Formula; Symmetry; System; Method; Result; expt.
orthorhombic Ag3PdCu2Sn2; #38; -; SevenNet-0 (machine-learned potential); "G_VRH 13.84 GPa; isotropic Young's modulus in the Voigt–Reuss–Hill (VRH) scheme 39.59 GPa; Poisson's ratio (Hill) 0.430; longitudinal sound speed in the polycrystalline material 3.436 km/s; v_t (polycrystal) 1.203 km/s; elastic-constant Debye temperature T_D 157.6 K"; -
cubic Cs2KAlCl6; #225; -; DFT (PBEsol); "G_VRH 9.86 GPa; isotropic Young's modulus in the Voigt–Reuss–Hill (VRH) scheme 25.58 GPa; C11 45.27 GPa; C12 8.81 GPa; C44 6.37 GPa"; -
AgGaSeTe; Cc; -; MACE-MPA-0 (machine-learned potential); "G_VRH 14.55 GPa; isotropic Young's modulus in the Voigt–Reuss–Hill (VRH) scheme 38.90 GPa; Poisson's ratio (Hill) 0.337; longitudinal sound speed in the polycrystalline material 3.264 km/s; v_t (polycrystal) 1.618 km/s; elastic-constant Debye temperature T_D 176.6 K"; -
Ba2Ag2SeTeF2; P4mm; -; PET-MAD-S 1.6 (machine-learned potential); "G_VRH 22.77 GPa; isotropic Young's modulus in the Voigt–Reuss–Hill (VRH) scheme 58.92 GPa; C11 93.67 GPa; C12 24.70 GPa; C13 37.04 GPa; C33 53.69 GPa"; -
SrCaAg2Cu2Si4; C222; -; PET-OMAD-S (machine-learned potential); "G_VRH 48.76 GPa; isotropic Young's modulus in the Voigt–Reuss–Hill (VRH) scheme 122.8 GPa; maximum zone-centre phonon frequency ω_max of the modelled cell 415.8 cm⁻¹; mixing energy relative to SrAgCuSi2 and CaAgCuSi2 in the I-4m2 structure 3.830 meV atom⁻¹; Poisson's ratio (Hill) 0.259; longitudinal sound speed in the polycrystalline material 5.236 km/s"; -
triclinic ZnGaAlSO3; #1; -; DFT (PBEsol); "G_VRH 38.13 GPa; isotropic Young's modulus in the Voigt–Reuss–Hill (VRH) scheme 99.93 GPa; maximum zone-centre phonon frequency ω_max of the modelled cell 721.4 cm⁻¹; mixing energy relative to ZnGaAlS4 and ZnGaAlO4 in the I-4 structure 19.24 meV atom⁻¹; Poisson's ratio (Hill) 0.310; longitudinal sound speed in the polycrystalline material 5.835 km/s"; -
tetragonal FeCoNi2; #123; -; MEAM (force field); "G_VRH 91.71 GPa; isotropic Young's modulus in the Voigt–Reuss–Hill (VRH) scheme 238.5 GPa; C11 286.4 GPa; C12 164.3 GPa; C13 149.7 GPa; C33 290.9 GPa"; -
orthorhombic HgZn4Se4Te; #44; -; PET-OMAD-S+D3(BJ) (machine-learned potential); "G_VRH 22.52 GPa; isotropic Young's modulus in the Voigt–Reuss–Hill (VRH) scheme 60.31 GPa; Poisson's ratio (Hill) 0.339; longitudinal sound speed in the polycrystalline material 3.826 km/s; v_t (polycrystal) 1.890 km/s; elastic-constant Debye temperature T_D 219.5 K"; -
Ta3Nb5Mo4; I4/mmm; -; SevenNet-l3i5 (machine-learned potential); "G_VRH 23.59 GPa; isotropic Young's modulus in the Voigt–Reuss–Hill (VRH) scheme 68.12 GPa; maximum zone-centre phonon frequency ω_max of the modelled cell 206.2 cm⁻¹; mixing energy relative to Ta2Mo and Nb2Mo in the P4/mmm structure -0.564 meV atom⁻¹; Poisson's ratio (Hill) 0.444; longitudinal sound speed in the polycrystalline material 4.603 km/s"; -
BaLaPt2Zn2; P-3m1; -; MACE-MPA-0 (machine-learned potential); "G_VRH 18.44 GPa; isotropic Young's modulus in the Voigt–Reuss–Hill (VRH) scheme 50.19 GPa; C11 97.42 GPa; C12 69.47 GPa; C13 41.41 GPa; C33 67.23 GPa"; -
cubic OsPdBi; #216; -; PET-OMat-S (machine-learned potential); "G_VRH 31.53 GPa; isotropic Young's modulus in the Voigt–Reuss–Hill (VRH) scheme 87.57 GPa; C11 167.3 GPa; C12 113.0 GPa; C44 34.83 GPa; Poisson's ratio (Hill) 0.389"; -
antiperovskite Ca3SnO; Pm-3m; -; DFT (PBEsol); "G_VRH 49.78 GPa; isotropic Young's modulus in the Voigt–Reuss–Hill (VRH) scheme 117.0 GPa; C11 118.5 GPa; C12 30.66 GPa; C44 54.11 GPa; Poisson's ratio (Hill) 0.175"; -
orthorhombic GaAl5P6; #21; -; PET-OMAD-S (machine-learned potential); "G_VRH 43.15 GPa; isotropic Young's modulus in the Voigt–Reuss–Hill (VRH) scheme 110.1 GPa; Poisson's ratio (Hill) 0.276; H_V (empirical estimate) 6.515 GPa; longitudinal sound speed in the polycrystalline material 7.262 km/s; v_t (polycrystal) 4.037 km/s"; -
Mg4STe3; R3m; -; PET-OMat-S (machine-learned potential); "G_VRH 12.59 GPa; isotropic Young's modulus in the Voigt–Reuss–Hill (VRH) scheme 33.92 GPa; C11 56.36 GPa; C12 28.10 GPa; C13 24.75 GPa; C33 65.46 GPa"; -
γ-magnesium hydride; -; starting space group Pbcn; DFT (PBEsol); "G_VRH 32.61 GPa; isotropic Young's modulus in the Voigt–Reuss–Hill (VRH) scheme 80.06 GPa; relative energy (rutile phase = 0) -2.13 meV atom⁻¹; Poisson's ratio (Hill) 0.228; longitudinal sound speed in the polycrystalline material 7.888 km/s"; -
delta′-NbN; P63/mmc; at 2.5 GPa; PET-OMAD-S (machine-learned potential); "G_VRH 175.5 GPa; isotropic Young's modulus in the Voigt–Reuss–Hill (VRH) scheme 441.7 GPa; C11 520.1 GPa; C12 204.3 GPa; C13 187.4 GPa; C33 544.9 GPa"; "NbN (hexagonal epsilon-NbN, P63/mmc) at ambient pressure: shear modulus 200.5 GPa (ceramic, 300 K, ultrasonic interferometry); NbN (hexagonal) at ambient pressure: Young's modulus 480 GPa"